Simulation summary

r2SCAN predicts that tetragonal CsZn4As3 (cesium zinc arsenide) [#123] has a volume of 23.3 Å³/atom. Experiment gives it a volume of 23.08 Å³/atom (200 K, diffraction).

r2SCAN+rVV10 gives tetragonal CuAlTa4Te4 (copper aluminum tantalum telluride) [#89] a density of 8.42 g/cm³, an energy above competing phases of 49 meV/atom, a cohesive energy of 5.46 eV/atom and a states at Fermi level of 0.12 per eV per atom.

r2SCAN predicts that the (103) surface of Ni2CuZn2Si [P4/mmm] (no spin) has a surface energy of 1.39 J/m2.

r2SCAN predicts that hexagonal Mg-Ag compound Mg5Ag [#187] has a theoretical band gap of 0.00 eV.